Calculated properties

According to r2SCAN+U, orthorhombic CuMnVO4 in Cmcm has a heat of formation of -1.9 eV per atom.

According to DFT (r2SCAN), a rhombohedral Li3Mg5GeSb3(10-14) slab in R3m has a surface formation energy of 0.5 J/m2.

According to r2SCAN+DMFT at 600 K, paramagnetic, cubic CsCrN2 in Fd-3m has a mass enhancement m*/m from DFT+DMFT of 1.22, a Sommerfeld coefficient γ per formula unit from DMFT of 4.7 mJ/(mol K²), an instantaneous on-site magnetic moment m_inst (DMFT) of 1.772 μB, a long-lived local magnetic moment (DMFT) of 0.20 μB and a PM-state E_gap (DMFT) of 0.0 eV.

According to DFT (r2SCAN), monoclinic NaSr2AlP3 in C2/m has a G of 33 GPa and a Young's modulus E of 81 GPa.

At the DFT (r2SCAN) level, monoclinic Na2P2S6 in P21/m shows a volume per atom of 24 Å³/atom.

According to DFT (r2SCAN), Sr2Ir3O8 in C2/m has a K0 of 129 GPa.

At the DFT (r2SCAN) level, the (221) surface of ScNi3 in Pm-3m shows a WF of 3.9 eV.

According to r2SCAN+DMFT at 600 K with a fixed double counting, paramagnetic, tetragonal BaPt2As2 in I4/mmm has a PM-state E_gap (DMFT) of 0.0 eV, a mass enhancement m*/m from DFT+DMFT of 1.03, a Sommerfeld coefficient γ per formula unit from DMFT of 6.1 mJ/(mol K²), a largest equal-time local moment ⟨m_z²⟩^(1/2) from dynamical mean-field theory (DMFT) of 0.90 μB and a max. long-lived local moment mz (DMFT, PM phase) of 0.04 μB.

At the r2SCAN+rVV10 level, orthorhombic Sc7Rh2Se2 in Imm2 shows a G of 42 GPa and a Young's modulus E of 110 GPa.

At the r2SCAN+rVV10 level, orthorhombic LiNiSbO4 in Imma shows a maximum on-site magnetic moment of 1.64 μB, a magnetization of 0.00 T and a FM stabilisation energy against the most favourable competing order of -5 meV per magnetic atom.

At the DFT (r2SCAN) level, an orthorhombic Ni2GeP(010) slab in Pbcm (no spin) shows a surface formation energy of 1.2 J/m2.

At the HSE06 with spin-orbit coupling level, monoclinic AgBi5Nb4O18 in Cm shows a theoretical Eg of 3.2 eV.

At the DFT (r2SCAN) level, triclinic Ca4Ti4O11 in P1 shows a D_calc of 3.89 g/cm3, a formation energy ΔEcp relative to the most competing phases of 56 meV/atom, a cohesive energy Ec of 6.37 eV per atom and a density of states at the Fermi level of 0.22 per eV per atom.

According to DFT (r2SCAN), monoclinic TiGeO4 in P2/c has a net magnetization of 0.0 μB/atom.

According to HSE06+D3, monoclinic Ag2Ga2Te3Se in C2 has a K_HSE06 of 55 GPa, a modulus of rigidity from HSE06 of 18 GPa, an E (HSE06) of 48 GPa, an average speed of sound of 1.917 km s⁻¹ and a minimum shear modulus of 10.2 GPa.

At the DFT (r2SCAN) level, a tetragonal Ga2SiTe(102) slab in I-42d shows a surface formation energy of 0.7 J/m2.

According to DFT (r2SCAN), rhombohedral Ag6VF12 in R-3 (remark: the magnetic order is undecided) has a maximum on-site magnetic moment of 0.43 μB, a magnetization of 0.04 T and a magnitude of the spin polarisation of the Fermi-level density of states of 98 %.

According to DFT (r2SCAN), CaPo in Fm-3m has an energy of the zinc blende (B3) polymorph relative to this phase of 271 meV/atom.

According to DFT (r2SCAN), an alpha-Na3AlH6(11-3) slab (remark: perhaps lowered by a distortion) has a surface formation energy of 0.5 J/m2.

According to DFT (r2SCAN), MgO in Fm-3m has a theoretical minimum direct band gap of 5.68 eV. In experiments on it, the band gap is 7.8 eV (rock-salt, approximate).

At the derived from r2SCAN and from the RPA on formation and cohesion (on r2SCAN's orbitals) level, Mg3MoN4 in Pmn21 shows an absolute difference between the RPA and DFT formation energies of 0.14 eV per atom.

According to r2SCAN+U, orthorhombic MgVO3 in Cmcm has a D_calc of 2.95 g/cm3 and a formation energy ΔEcp relative to the most competing phases of -1 meV/atom.

According to hybrid DFT (HSE06), monoclinic Ba9Cu2Zn4O14 in C2/m has a heat of formation of -2.1 eV per atom.

According to DFT (r2SCAN), orthorhombic YMn2Co4Ge6 in Cmmm has a D_calc of 7.86 g/cm3, a formation energy ΔEcp relative to the most competing phases of 85 meV/atom, a cohesive energy Ec of 4.31 eV per atom and a density of states at the Fermi level of 0.38 per eV per atom.

At the DFT (r2SCAN) level, tetragonal Fe5Ni7 in P4/mmm shows a net magnetization of 1.6 μB/atom.

At the DFT (r2SCAN) level, a tetragonal Mn4Co5Ga(101) slab in P4/mmm shows a WF of 3.9 eV.

At the r2SCAN+rVV10 level, monoclinic Cu2HgGeTe2Se2 in C2 shows a heat of formation of -0.2 eV per atom.

According to DFT (r2SCAN), a hexagonal ZnTi4N3(10-11) slab in P63/mmc has a surface formation energy of 2.0 J/m2.

According to DFT (r2SCAN), Ni2Ge in P63/mmc has a K0 of 198 GPa.

At the DFT (r2SCAN) level, a trigonal Y3Cu2Ga(01-13) slab in P-3m1 shows a surface formation energy of 1.2 J/m2.

At the DFT (r2SCAN) level, tetragonal MgZr2Ag in P4/mmm shows a maximum on-site magnetic moment of 0.41 μB, a magnetization of 0.00 T, a magnitude of the spin polarisation of the Fermi-level density of states of 0.00 % and a FM stabilisation energy against the most favourable competing order of -21 meV per magnetic atom.

At the DFT (r2SCAN) level, Gd3RuO7 in Cmcm shows a volume per atom of 13 Å³/atom. Experimentally, Gd3RuO7 (Cmcm) has a volume of 13.11 Å³/atom (diffraction).